Computed values

- monoclinic In3Zn8La3 (C2/m, monoclinic), Ga(In) (8-fold site), 1 in every 6 substituted: r²SCAN+SOC (remark: doubtful: it includes the strain energy of another functional's geometry) ΔE_sub 0.03 eV
- orthorhombic Fe5Mn3 (Pmm2, orthorhombic): PBEsol (remark: doubtful) net magnetization 0.01 μB per atom
- tetragonal ScYAs2O8 (I-4m2, tetragonal), neutral V(O) (site 2 of 2), relative to the pure elements, supercell of 48 atoms: LDA (remark: doubtful: it includes the strain energy of another functional's geometry) defect formation energy 2.71 eV
- B1 TaC, (001) surface plane, 11.1 Å thick film: rev-vdW-DF2 density of electronic states g(E) within roughly 0.2 eV on either side of the Fermi level 0.342 states/eV per atom
- scheelite-type ScVO4 (I41/a), Cu substituting for V, 1 in 10: r2SCAN (remark: doubtful: the run may have ended in a false, metastable or unconverged electronic or spin state) net magnetic moment of the simulation cell (spin only) 2 Bohr magnetons, largest on-site spin moment 0.574 Bohr magnetons
- hexagonal Sn2Rh3Y (P6mm, hexagonal), neutral Rh(Sn), relative to the pure elements, supercell of 36 atoms: vdW-DF3-opt2 (remark: doubtful: it includes the strain energy of another functional's geometry) defect formation energy 2.06 eV
- rhombohedral Fe9HfSc2 (R-3m, rhombohedral): PBEsol cell parameter a 4.762 Å, unit-cell edge length c 23.54 Å
- monoclinic HfRaS3 (Pm, monoclinic), neutral V(S) (site 1 of 2), supercell of 30 atoms: LDA calculated widest DOS gap near the Fermi level EF 0.800 eV, calculated occupied-unoccupied gap 0.000 eV
- orthorhombic Pd2Ni2Pt4Mg (Imm2, orthorhombic): HSE06 net magnetization 0.39 μB per atom
- MgY4Rh5 (P4/mmm), Hf substituting for Y (14-fold site), 1 in 16: r2SCAN ΔE_sub -0.30 eV
- orthorhombic TlRb2Br3 (Immm, orthorhombic): PBEsol calculated bandgap energy 3.58 eV
- tetragonal CuHfGe2 (P4/nmm, tetragonal), (100) surface plane, 5.6 Å thick film: HISS+SOC calculated bandgap energy 0.00 eV [experiment: bulk CuHfGe2 (P4/nmm): band gap = 0 eV (a metal, no gap)]
- GeO (Pca21), sheet, 1 layer: LDA electron affinity χ 2.57 eV
- trigonal Ca3N2 (P-3m1, trigonal): PBEsol+D3(BJ) (remark: doubtful: it includes the strain energy of another functional's geometry) E_f -0.96 eV per atom [experiment: Ca3N2 (Ia-3): formation enthalpy = -429.3 kJ/mol]
- monoclinic AgSbSe3 (C2/m, monoclinic): MS1 density of electronic states g(E) within roughly 0.2 eV on either side of the Fermi level 0.519 states/eV per atom
- rhombohedral Sn3Pt2 (R-3c, rhombohedral), (10-11) surface plane, 8.3 Å thick film: HSE06 (remark: doubtful) density of electronic states g(E) within roughly 0.2 eV on either side of the Fermi level 0.394 states/eV per atom
- baddeleyite-type TiO2: MN15 calculated widest DOS gap near the Fermi level EF 5.657 eV, calculated occupied-unoccupied gap 5.657 eV [experiment: TiO2 (phase not stated): band gap = 3.0 eV (bulk)]
- monoclinic BiSb3S6 (P2_1/m, monoclinic): LDA calculated widest DOS gap near the Fermi level EF 0.421 eV, calculated occupied-unoccupied gap 0.421 eV
- WMo4S10 (Cm), sheet, 1 layer: rVV10 electron affinity χ 4.41 eV
- orthorhombic GaNi5FeMn (Amm2, orthorhombic): LDA density of electronic states g(E) within roughly 0.4 eV on either side of the Fermi level 1.155 states/eV per atom, spin polarization ratio near the Fermi energy -10.65 %, largest on-site spin moment 2.741 Bohr magnetons
- monoclinic In3CuAgAu (C2/m, monoclinic), (110) surface plane, 4.7 Å thick film: r2SCAN specific surface energy 0.58 J/m2
- orthorhombic PdTa4 (Fmmm, orthorhombic), (010) surface plane, 6.7 Å thick film: r2SCAN workfunction 4.73 eV
- monoclinic ordered Sn0.5GeSi1.5C (Pm, monoclinic): optPBE-vdW R at 589 nm 41.80 %, index of refraction at 589 nm 4.017, optical extinction coefficient at a wavelength of 589 nm 1.562, index of refraction at 193 nm 1.125, optical extinction coefficient at a wavelength of 193 nm 2.645
- PtPd3Te2Se6 (P1): LDA density of electronic states g(E) within roughly 0.4 eV on either side of the Fermi level 0.416 states/eV per atom